Computed values

Task: estimate the DFT-PBEsol result for the (311) facet of Cu3Au-type TiIr3 (5.8-Å-thick slab).
Answer: density of states within about 0.2 eV of the Fermi energy 1.008 states/eV per atom

Task: estimate the WC result for a nanosheet of NbMo2Se4Te2.
Answer: density of states within about 0.4 eV of the Fermi energy 0.497 states/eV per atom

Q: What does DFT-r2SCAN give for CoC6N6H8O2 (C2/m)?
A: The calculated maximum bandgap in the neighbourhood of the Fermi energy is 1.499 eV and the calculated energy of the lowest unoccupied state relative to the highest occupied state is 1.499 eV.

Q: What does DFT-PBEsol give for YRuSb2 (P4/nmm) (remark: without LO-TO splitting)?
A: The ω_max(Γ) is 239 cm^-1.

Q: What does MS-B86bl give for chlorine replacing boron (ClB) in dinickel boride (I4/mcm) (1 of 8 replaced)?
A: The density of states within about 0.4 eV of the Fermi energy is 0.596 states/eV per atom.

Q: What does DFT-PBEsol give for the (11-20) facet of Co3Pd2Ni3 (R3m) (3.8-Å-thick slab)?
A: The density of states within about 0.2 eV of the Fermi energy is 1.419 states/eV per atom and the maximum site-projected spin moment is 1.979 μB.

Q: What does DFT-HSE06 give for iron replacing indium (FeIn) in 3R-copper indium oxide (1 of 7 replaced)?
A: The calculated maximum bandgap in the neighbourhood of the Fermi energy is 1.869 eV, the calculated energy of the lowest unoccupied state relative to the highest occupied state is 1.869 eV, the net spin magnetic moment per cell is 5 μB and the maximum site-projected spin moment is 4.233 μB.

Q: What does r²SCAN+SOC give for the (100) facet of LaAu2Ag2 (I4/mmm) (4.0-Å-thick slab) (remark: doubtful: it includes the strain energy of another functional's geometry)?
A: The surface energy is 1.10 J/m2.

Q: What does GAM give for lithium replacing magnesium (LiMg) in MgCo2B2 (I4/mmm) (1 of 5 replaced)?
A: The substitutional energy is 0.72 eV.

Task: estimate the PET-MAD-S 1.6 (machine-learned potential) result for InAlGa3P3As2 (Cm).
Answer: bulk modulus K 70 GPa

Task: estimate the WC result for HfAuAl (F-43m).
Answer: calculated maximum bandgap in the neighbourhood of the Fermi energy 0.649 eV and calculated energy of the lowest unoccupied state relative to the highest occupied state 0.649 eV

Task: estimate the DFT-HSE06 result for a neutral S vacancy (site 3 of 3) in Cd3Hg3S5Te (Cm) (36-atom cell).
Answer: calculated maximum bandgap in the neighbourhood of the Fermi energy 1.662 eV and calculated energy of the lowest unoccupied state relative to the highest occupied state 1.662 eV

Q: What does DFT-PBEsol give for titanium replacing vanadium (Ti(V)) in scheelite-type scandium vanadate (I41/a) (1 of 8 replaced) (remark: doubtful)?
A: The net spin magnetic moment per cell is 0.447 μB and the maximum site-projected spin moment is 0.029 μB.

Task: estimate the DD-RSH-CAM result for a neutral Li vacancy (6-fold site) in Li4RuH6 (R-3c) (44-atom cell).
Answer: calculated energy of the lowest unoccupied state relative to the highest occupied state 2.439 eV, net spin magnetic moment per cell 1 μB and maximum site-projected spin moment 0.472 μB

Q: What does DFT-PBEsol give for the (100) facet of K2CdGeO4 (I-4) (14.7-Å-thick slab)?
A: The surface energy is 0.50 J/m2.

Q: What does r²SCAN+SOC give for Pt3Cu (R-3m)?
A: The density of states within about 0.2 eV of the Fermi energy is 1.084 states/eV per atom and the average Fermi velocity is 3.920 10⁵ m/s.

Task: estimate the rev-vdW-DF2 result for tantalum replacing titanium (TaTi) (site 1 of 3) in Ti4Ni2P3 (Amm2) (1 of 16 replaced).
Answer: density of states within about 0.4 eV of the Fermi energy 0.581 states/eV per atom

Q: What does vdW-DF2 give for the (11-20) facet of In3AlN3P (P3m1) (3.5-Å-thick slab) (remark: doubtful: it includes the strain energy of another functional's geometry)?
A: The surface energy is 0.53 J/m2.

Task: estimate the DFT-PBEsol result for calcium pyrovanadate (C2/m).
Answer: calculated E_gap 3.19 eV
Measurements on Ca2V2O7 (P-1) find a band gap of 2.67 eV (powder, UV-visible absorption edge).

Task: estimate the PBEsol+DMFT result for Nb3S4 (P63/m).
Answer: largest long-lived d-shell local moment in the paramagnetic state 0.088 μB and instantaneous d-shell moment (maximum over sites) 1.657 μB

Q: What does DFT-PBEsol give for the (010) surface of ScZr2Bi (Cmcm) (10.4 Å film)?
A: The surface energy is 0.79 J/m2.

Q: What does DFT-PBEsol give for the (110) facet of Zr2PdAl (P4/mmm) (10.6-Å-thick slab)?
A: The surface energy is 1.74 J/m2.

Task: estimate the DFT-r2SCAN result for GdDyV2O8 (I-4m2).
Answer: magnetic moment per atom 1.00 μ_B/atom

Task: estimate the DFT-HSE06 result for Be2SnGeP4 (I-4).
Answer: electron effective mass 0.35 m₀

Q: What does mBEEF give for rhenium replacing iron (ReFe) in L12 Ni3Fe (1 of 8 replaced)?
A: The density of states within about 0.4 eV of the Fermi energy is 0.662 states/eV per atom, the spin polarisation near the Fermi level is -44.78 %, the net spin magnetic moment per cell is 38.44 μB and the maximum site-projected spin moment is 3.249 μB.

Task: estimate the DFT (LDA) result for a neutral tellurium-on-germanium antisite defect (TeGe) (site 2 of 3) in Sn2Ge3SeTe4 (Cm) (30-site supercell, all Δμ = 0 relative to the elemental phases) (remark: doubtful: it includes the strain energy of another functional's geometry).
Answer: energy of formation 1.18 eV

Task: estimate the DFT-r2SCAN result for copper replacing palladium (CuPd) in Sc2Pd2Ge (C2/c) (1 of 12 replaced).
Answer: lattice constant a 9.112 Å, length of lattice vector b 5.823 Å, c-axis lattice parameter 7.062 Å, average bond length at the dopant site (11 nearest neighbors) 2.824 Å and atomic volume change ΔΩ/Ω0 -0.518 %

Q: What does DFT-r2SCAN give for hafnium replacing molybdenum (HfMo) (site 2 of 2) in Zn3Mo2O9 (P21/m) (1 of 4 replaced)?
A: The maximum site-projected spin moment is 0.456 μB.

Task: estimate the DFT-PBEsol result for the (100) facet of BaIrNiAs2 (I-4m2) (6.0-Å-thick slab).
Answer: workfunction 3.46 eV

Q: What does WC give for LaAgSeSO8 (P3m1) (remark: doubtful: the cell and its end members may not have kept one structure)?
A: The mixing energy relative to LaAgS2O8 and LaAgSe2O8 in the P-3m1 structure is 7.378 meV atom⁻¹.

Q: What does r²SCAN+SOC give for the (10-10) facet of Sc3Ru3BP2 (P-62m) (22.6-Å-thick slab) (remark: doubtful: it includes the strain energy of another functional's geometry)?
A: The surface energy is 2.18 J/m2.

Q: What does LAK give for the neutral tin vacancy (VSn) (next to 6 Se) in SnGe2SSe2 (P3m1) (36-atom supercell)?
A: The calculated maximum bandgap in the neighbourhood of the Fermi energy is 0.572 eV and the calculated energy of the lowest unoccupied state relative to the highest occupied state is 0.000 eV.